Calculated properties

Crystal & Space group & Case & Method & Remark & Result & measured \\
\hline
Zr$_2$Se (zirconium selenide) & P$\bar{3}$m1 & - & RPA@r²SCAN & - & formation energy -0.97 eV per atom & - \\
r-boron monosulfide & R$\bar{3}$m & - & HSE06+D3(BJ) & - & theoretical band gap 2.91 eV & band gap 3.1 eV (rhombohedral layered r-BS, powder, 300 K, UV-visible absorption spectroscopy) \\
hexagonal close-packed aluminium & - & - & hybrid DFT (HSE06) & - & lowest optical phonon at the zone centre (negative if imaginary) 142.6 cm⁻¹ & - \\
2H-molybdenum(IV) telluride & P6$_3$/mmc & uniaxial strain ε = -1.5% along [0001] & PBEsol on HSE06 bands + spin-orbit coupling & - & electron mobility at 300 K (mean over directions) 157.9 cm²/(V s); electron mobility at 300 K (along the stress) 167.8 cm²/(V s); electron mobility at 300 K (across the stress, on average) 153.0 cm²/(V s); hole mobility at 300 K (mean over directions) 88.28 cm²/(V s); hole mobility at 300 K (along the stress) 50.63 cm²/(V s); hole mobility at 300 K (across the stress, on average) 107.1 cm²/(V s) & - \\
LaPt$_2$CuSi$_2$ (lanthanum platinum copper silicide) & P$\bar{3}$m1 & - & MACE-MPA-0 (machine-learned potential) & - & shear modulus (Hill average) 25.71 GPa; Young's modulus (Hill average) 72.14 GPa; elastic constant C11 216.9 GPa; elastic constant C12 125.8 GPa; elastic constant C13 75.38 GPa; elastic constant C33 159.2 GPa & - \\
Mg2Ga2PN & Imma & - & DFT (r2SCAN) & - & theoretical band gap 0.00 eV & - \\
TlIn3H4Te4 & P1 & - & r²SCAN+D3(BJ) & - & volume 29.1 Å³ per atom & - \\
BaPO$_3$ & R3m & - & hybrid DFT (HSE06) & without LO-TO splitting & highest zone-center phonon frequency 1296 cm⁻¹ & - \\
CdMgS2 & Pmn21 & +2.4% uniaxial strain along [001], other dimensions held & DFT (r2SCAN) & - & theoretical band gap 2.37 eV & - \\
epsilon-indium(II) selenide & P$\bar{6}$m2 & shear strain of +2.25% between the [1$\bar{1}$00] and [0001] directions & r²SCAN+D3(BJ) & without LO-TO splitting & highest zone-center phonon frequency 229 cm⁻¹ & unstrained InSe (P-6m2): highest zone-centre phonon 226 cm⁻¹ (Raman scattering) \\
FeCo2AlC & P4/mmm & -2% biaxial strain in the (100) plane & DFT (PBEsol) & - & density of states within about 0.2 eV of the Fermi level 0.688 states/eV per atom; spin polarisation near the Fermi level -23.40 %; largest spin moment on one atom 0.342 μB; energy relative to the unstrained cell 15.77 meV/atom; mean in-plane stress, positive in tension -13.09 GPa & - \\
CsInTe$_2$ (cesium indium telluride) & I$\bar{4}$m2 & - & WC & - & volume 39.0 Å³ per atom & CsInTe2 (C2/c): volume 42.56 Å³/atom (293 K, diffraction) \\
CdZn$_4$Se$_5$ (cadmium zinc selenide) & R3m & -2.25% equibiaxial strain in (0001) & Stillinger-Weber (force field) & - & volume 23.0 Å³ per atom & - \\
ilmenite-type SnTiO$_3$ & - & - & DFT (r2SCAN) & - & volume 15.9 Å³ per atom & - \\
V$_4$GaGe (vanadium gallium germanide) & P4/mmm & +1% equibiaxial strain in (001) & DFT (PBEsol) & without LO-TO splitting & highest zone-center phonon frequency 329 cm⁻¹ & - \\
Hg4SnSe5 & I4/mmm & - & WC+SOC & - & density of states within about 0.2 eV of the Fermi level 0.339 states/eV per atom & - \\